{"compound": "CaF2", "space_group": "Fm-3m", "measured": "band gap 12.0 eV", "method": "r2SCAN", "calculated E_gap [eV]": 8.04}
{"compound": "Al8O14Sn", "space_group": "C2/m", "method": "HSE06", "calculated E_gap [eV]": 4.62}
{"compound": "C8Mo2Ta5", "space_group": "I4/mmm", "method": "r2SCAN", "calculated E_gap [eV]": 0.00}
{"compound": "Ag24As7O32P", "space_group": "R3", "method": "HSE06", "calculated E_gap [eV]": 1.48}
{"compound": "GaLiS3Si3Zn", "space_group": "C2/m", "method": "HSE06", "calculated E_gap [eV]": 1.36}
{"compound": "Al2S4V", "space_group": "Pnma", "method": "r2SCAN+rVV10", "calculated E_gap [eV]": 1.65}
{"compound": "Bi5Er8Pb3Te24", "space_group": "Cm", "method": "r2SCAN+rVV10", "remark": "4f levels left out", "calculated E_gap [eV]": 0.00}
{"compound": "A-type O3Y2", "space_group": "P-3m1", "measured": "O3Y2 (bixbyite, Ia-3): band gap 5.5 eV", "method": "r2SCAN", "calculated E_gap [eV]": 4.69}
{"compound": "full-Heusler Ru2SiTi", "measured": "band gap 0.24 eV (polycrystal)", "method": "r2SCANh", "calculated E_gap [eV]": 0.64}
{"compound": "pyrochlore Er2O7Pt2", "method": "HSE06", "remark": "4f levels left out", "calculated E_gap [eV]": 3.23}
{"compound": "Cd4STe3", "space_group": "I-42m", "method": "HSE06", "calculated E_gap [eV]": 1.50}
{"compound": "Ge3O24Se8Sn", "space_group": "P-1", "method": "HSE06", "calculated E_gap [eV]": 5.78}
{"compound": "Rh2O3(III)-type In2O3", "measured": "In2O3 (Ia-3): optical gap 3.75 eV (direct, undoped)", "method": "r2SCAN+rVV10", "calculated E_gap [eV]": 1.72}
{"compound": "BP", "space_group": "R3m", "measured": "BP (adamantine, F-43m): band gap 2.0 eV (300 K)", "method": "HSE06+D3", "calculated E_gap [eV]": 2.01}
{"compound": "Cd5ClHS5", "space_group": "Pmn2_1", "method": "HSE06+D3", "calculated E_gap [eV]": 2.29}
{"compound": "Hf2O6Zr", "space_group": "Pca2_1", "method": "HSE06", "calculated E_gap [eV]": 5.71}